Calculations on the Mn-Ni-Al compound MnNi2Al3 (P4/mmm, no. 123) with LDA yield a net magnetic moment of 0.0 μB/atom.
With TM, we obtain for fcc Co (spins up-up-down-down) a net magnetic moment of 0.0 μB/atom. In the lab, Co (Fm-3m) shows a net moment of 1.75 μB/atom (extrapolated to 0 K, by extrapolation from cubic alloys).
Calculations on SrCuTeO6 (P-31m, no. 162) with PBEsol+SOC yield a net magnetic moment of 0.1 μB/atom.
With rVV10+SOC, we obtain for NbCoSe2 (niobium cobalt selenide) (P-4m2, no. 115) (+3.6% biaxial strain in the (001) plane) a net magnetic moment of 0.1 μB/atom.